Calculated properties

- GeSi2 [P-3m1]: SevenNet-0 (machine-learned potential) (remark: without LO-TO splitting) maximum zone-center phonon frequency (no LO-TO splitting) 393 cm^-1
- MoN2Nb [P-3m1], external pressure of 5 GPa: r²SCAN average volume per atom 10.4 Å3/atom
- WAl [Imma]: GGA-PBEsol density of states N(E) averaged over approximately EF ± 0.2 eV 0.564 states/eV per atom
- AgBiPCl [Pmn21], -0.75% uniaxial strain along [100]: PBE+D3(BJ) strain-induced change in total energy 0.227 meV/atom, applied uniaxial stress (σ > 0 for tension) -0.420 GPa
- InN3Sc2 [C2/m], under biaxial strain of +2.4% in the (001) plane, other dimensions fixed: GGA-PBE mean nearest-neighbor separation 2.271 Å, minimum first-shell distance around In 2.326 Å, d_max from In to its first coordination shell 2.392 Å
- CdHg2Te4Zn [Pmm2], -1.2% axial strain in the [001] direction: r²SCAN average volume per atom 33.5 Å3/atom
- CoPdSi4 [R-3m]: GGA-PBE density of states N(E) averaged over approximately EF ± 0.4 eV 0.228 states/eV per atom
- Ta2As3P [Cm], -2% uniaxial strain along [001]: GGA-PBEsol unit-cell parameter a 9.198 Å, b lattice parameter 3.345 Å, lattice parameter c 7.543 Å, calculated density 10.07 g/cm3, mean nearest-neighbor separation 2.551 Å, minimum first-shell distance around As 2.405 Å
- BaOSZn [Cmcm]: GGA-PBEsol unit-cell parameter a 3.919 Å, b lattice parameter 12.78 Å, lattice parameter c 6.063 Å, calculated density 5.486 g/cm3, mean nearest-neighbor separation 2.273 Å, minimum first-shell distance around S 2.306 Å; vs experimental value: a = 3.962, b = 12.854, c = 6.117 Å (240 K, diffraction, on the paper's own axes)
- BP2Sc [P-3m1]: r²SCAN unit-cell parameter a 3.294 Å, lattice parameter c 12.88 Å, calculated density 3.231 g/cm3, mean nearest-neighbor separation 2.255 Å
- F3Rh [R-3c]: GGA-PBEsol hole conductivity effective mass (directional harmonic mean) 2.675 m_0
- NiPt [Pm-3m], external pressure of 1.5 GPa: GGA-PBEsol average volume per atom 12.7 Å3/atom
- CsCl-type CoTi: SCAN density of states N(E) averaged over approximately EF ± 0.2 eV 0.552 states/eV per atom, average Fermi velocity 4.486 10⁵ m/s, spin polarization ratio near the Fermi energy 55.75 %, maximum spin magnetic moment on a single atom 1.380 μB
- rock-salt AgCl [Fm-3m]: PBE0@PBE theoretical VBM–CBM gap 3.11 eV; vs experimental value: band gap 3.2 eV (298 K)
- In5Te3S2 [I4/mmm]: PBE+D4 density of states N(E) averaged over approximately EF ± 0.2 eV 0.385 states/eV per atom
- BiCl9Cs3Sb [P3m1]: GGA-PBE formation energy -1.50 eV atom⁻¹
- HgS2Zn [P63mc], external pressure of 4.5 GPa: r²SCAN average volume per atom 21.3 Å3/atom
- AlGaInN4Sc [Cm]: GLLB-SC theoretical minimum direct band gap 3.275 eV
- Ag12AuIn3 [Pmmm], -0.8% axial strain in the [010] direction: GGA-PBEsol density of states N(E) averaged over approximately EF ± 0.4 eV 0.294 states/eV per atom, strain-induced change in total energy 0.341 meV/atom, applied uniaxial stress (σ > 0 for tension) -0.821 GPa
- Se3W [P4/ncc], under biaxial strain of -1.5% in the (001) plane, other dimensions fixed: GFN1-xTB (tight binding) (remark: doubtful: it relaxed to a cell whose proportions differ from the given one's by over 8%) effective mass of electrons 0.73 m_0
- Al7N2P3As2 [Cm], at 3 GPa: PET-MAD-S 1.6+D3(BJ) (machine-learned potential) average volume per atom 16.8 Å3/atom
- AuCu4Y [F-43m]: GGA-PBE unit-cell parameter a 7.147 Å, calculated density 9.825 g/cm3, mean nearest-neighbor separation 2.661 Å, minimum first-shell distance around Y 2.965 Å, d_max from Y to its first coordination shell 3.095 Å
- HfN4Nb2Ta [P2/m]: GGA-PBEsol density of states N(E) averaged over approximately EF ± 0.2 eV 0.383 states/eV per atom
- NiO, two-dimensional crystal, same cell size and shape as SnO: GGA-PBEsol E_vac − EF 4.97 eV
- FeMn2Ni [P4/mmm], ε_biax = +1% in the (100) plane: PET-MAD-S 1.6 (machine-learned potential) average volume per atom 10.4 Å3/atom
- Al2As5Ga2In [Cm], +2% axial strain in the [010] direction: r²SCAN hole conductivity effective mass (directional harmonic mean) 0.145 m_0
- CoPd [R-3m], -1% axial strain in the [0001] direction: GGA-PBEsol density of states N(E) averaged over approximately EF ± 0.2 eV 1.096 states/eV per atom, average Fermi velocity 3.537 10⁵ m/s, spin polarization ratio near the Fermi energy -74.69 %, maximum spin magnetic moment on a single atom 1.877 μB, strain-induced change in total energy 1.420 meV/atom, applied uniaxial stress (σ > 0 for tension) -3.403 GPa; vs experimental value: unstrained Co0.5Pd0.5 (alloy, Fm-3m): ordered moment 1.97 μB (for Co, magnetic diffuse neutron scattering)
- rhombohedral perovskite Br3CsGe: PET-OMAD-S (machine-learned potential) bulk modulus K 14 GPa
- GaInSSe, two-dimensional crystal: HSEsol (remark: doubtful) E_vac − E_VBM 6.48 eV
- NaSe2Tl [I-4m2]: r²SCAN theoretical VBM–CBM gap 0.00 eV
- B1 LuS: SevenNet-l3i5 (machine-learned potential) average volume per atom 19.5 Å3/atom; vs experimental value: volume 19.12 Å³/atom (diffraction)
- Bi2Sc3V3 [Amm2], external pressure of 1 GPa: optB88-vdW (remark: doubtful) theoretical VBM–CBM gap 0.00 eV